Cu7In8SnS16 (I-4); r2SCANh; enthalpy of formation -0.59 eV per atom
TlZnScS3 (Cmcm, No. 63); HSE06 with spin-orbit coupling; theoretical electronic band gap 2.44 eV
Ruddlesden-Popper Sr2TiO4(110) surface (I4/mmm, No. 139); DFT-r2SCAN; γ_surf 1.00 J/m^2
HfMoC2 (R3m), interstitial C; DFT-r2SCAN; binding energy of an extra carbon atom to the host lattice -3.82 eV; volume change on inserting one C atom 8.9 Å³; M_tot(host cell + one C atom) − M_tot(host cell) 0.00 μB
Ru2WSi (P4/mmm, No. 123); DFT-r2SCAN; modulus of rigidity 159 GPa; E-modulus 407 GPa
Pd5Pt4 (I4/mmm, No. 139); DFT-r2SCAN; magnetic moment per atom 0.00 Bohr magnetons per atom
FeHf14ZrO32 (P1); DFT-r2SCAN; modulus of rigidity 92 GPa; E-modulus 240 GPa
Nb2W3Mo4(001) surface (I4/mmm, No. 139); DFT-r2SCAN; γ_surf 3.35 J/m^2
Y3Ge2(201) surface (P4/mbm, No. 127); DFT-r2SCAN; γ_surf 1.21 J/m^2
Cd2AuGaTe2S2 (Cm); r2SCAN+rVV10; magnetic moment per atom 0.00 Bohr magnetons per atom
Zr2Cr4Si5 (Ibam), (101) surface; DFT-r2SCAN; γ_surf 1.78 J/m^2
Ho3GaSe2 (Immm); DFT-r2SCAN; enthalpy of formation -1.64 eV per atom
RbMo3Te3 (P6_3/m, No. 176); r2SCAN+rVV10; atomic volume 27.6 Å^3/atom
LaY2Ga4 (Immm, No. 71); DFT-r2SCAN; atomic volume 23.9 Å^3/atom
BaMgPF (P4/nmm, No. 129); an estimate of Ce³⁺'s light (r2SCAN+U ΔSCF and a learned potential's force constants, scaled to measurement); estimated photon energy of 5d → 4f emission from trivalent cerium 2.81 eV
Sr3Ir2O9 (R-3c, No. 167); DFT-HSE06; enthalpy of formation -1.62 eV per atom
Sc2Fe3Si(10-12) surface (P6_3/mmc, No. 194); DFT-r2SCAN; vacuum work function 3.32 eV
CuCd8Sb15(210) surface (P1, No. 1); r2SCAN+rVV10 (remark: perhaps lowered by a distortion); γ_surf 0.47 J/m^2
La5Si3 (P63/mcm); DFT-r2SCAN; atomic volume 30.2 Å^3/atom; vs experiment: La5Si3 (I4/mcm): volume = 28.05 Å³/atom (diffraction)
InSiTe3 (P-31m, No. 162); r2SCAN+rVV10; theoretical electronic band gap 0.64 eV
Bi2Mg4O9 (P-3c1, No. 165); a search for surface states (r2SCAN) (remark: may differ on a face or cut of like energy); theoretical energy depth to which empty surface states extend into the bandgap 0.00 eV; theoretical energy by which filled surface states extend into the bandgap 0.00 eV; theoretical total in-gap energy width of surface states 0.00 eV
Zn2Ge2AsP3 (C2), (210) surface; DFT-r2SCAN; γ_surf 0.88 J/m^2
La3Mg7Ir4 (C2/m), (001) surface; RPBE; OH adsorption energy (RPBE) -1.69 eV; chlorine adsorption energy calculated with the RPBE functional -2.23 eV; relative adsorption energy Ead(Cl) − Ead(OH) at the RPBE level -0.539 eV
PN5S3F2 (R3m), (10-11) surface; r2SCAN+rVV10; γ_surf 0.16 J/m^2